Calculated properties

1. SnSb2As (Pmm2): DFT-HSE06 mean density of states in a window of roughly ±0.4 eV centred on EF 0.358 states/eV per atom
2. Ti6O (P-31m): DFT (LDA) atomic volume 14 Å³/atom; vs measured: volume = 15.43 Å³/atom (diffraction)